Calculated properties

| crystal | symmetry | functional | volume per atom [Å3/atom] | experiment |
|---|---|---|---|---|
| ordered LaPt4CuAl1.5Ga0.5 | Pm, No. 6 | DFT (PBEsol) | 17.0 | - |
| ZrNbPd12Sb2 | I4/mmm, No. 139 | HSE06 hybrid DFT | 15.8 | - |
| Ir3Pt | P4/mmm, No. 123 | r2SCAN meta-GGA | 14.5 | - |
| Ge2ZrSnS2Se6 | P1 | r²SCAN+rVV10 | 24.5 | - |
| CsKPdH6 | F-43m, No. 216 | LAK | 18.2 | - |
| U2Fe2Sn | P4/mbm, No. 127 | MACE-MPA-0 (machine-learned potential) | 18.0 | volume = 18.34 Å³/atom (diffraction) |
| MgIn2Po4 | I-42m, No. 121 | HSE06 hybrid DFT | 38.5 | - |
| MgCuHfO4 | Imma, No. 74 | DFT (PBEsol) | 11.5 | - |
| Mo2Se3Te | P2/m | HSE06+D3 | 21.3 | - |
| Zn2Cd3SeTe4 | P1 | DFT (PBEsol) | 30.3 | - |
| Ir2Rh3 | P21/m | PET-OMAD-S (machine-learned potential) | 13.7 | - |
| Zn4InGaMg2 | P-1 | HSE06 hybrid DFT | 18.5 | - |
| MgLaZnIn | F-43m, No. 216 | DFT (PBEsol) | 23.7 | - |
| BiSb7P6Se2 | Cm, No. 8 | PET-OMat-S (machine-learned potential) | 25.6 | - |
| GdY3Cu2O8 | Amm2, No. 38 | r2SCAN meta-GGA | 12.4 | - |
| V9Mo2 | C2/m, No. 12 | vdW-DF3-opt2 | 13.5 | - |
| ordered RbK0.5Na0.5CuAs | Pm, No. 6 | PET-OMat-S (machine-learned potential) | 29.0 | - |
| Pd3NiGe4 | Pm | DFT (PBEsol) | 15.2 | - |
| Hf2ZrTaSi2 | Fmm2 | r2SCAN meta-GGA | 18.0 | - |
| LaHCl2 | R3m, No. 160 | PET-OMAD-S+D3(BJ) (machine-learned potential) | 21.4 | - |
| NaCrF6 | Fm-3m, No. 225 | DFT (PBEsol) | 16.8 | - |
| WC-type VN | - | LAK | 8.7 | VN (Fm-3m): volume = 8.79 Å³/atom (diffraction) |
| VNi4Al | C2/m, No. 12 | HSE06 hybrid DFT | 11.2 | - |
| ordered In0.5Ga0.5Te | P3m1, No. 156 | r²SCAN+D3(BJ) | 33.1 | - |
| V2IrC | R3m, No. 160 | SevenNet-0 (machine-learned potential) | 11.9 | - |
| ordered MoSTe0.5Se0.5 | Imm2, No. 44 | PET-MAD-S 1.6 (machine-learned potential) | 20.9 | - |
| Pd2Ga | P-1, No. 2 | DFT (PBEsol) | 14.4 | Pd2Ga (Pnma): volume = 14.54 Å³/atom (diffraction) |
| TaVFe | Imma, No. 74 | HSE06 hybrid DFT | 13.5 | - |
| Bi2InO4F | C2/m, No. 12 | DFT (PBEsol) | 13.9 | - |
| Pd8Zn2As | Immm | DFT (PBEsol) | 14.8 | - |
| CoPtNi2 | I-4m2 | EAM (force field) | 11.6 | - |
| TiNiGeSi | Pmn21, No. 31 | r2SCAN meta-GGA | 13.6 | - |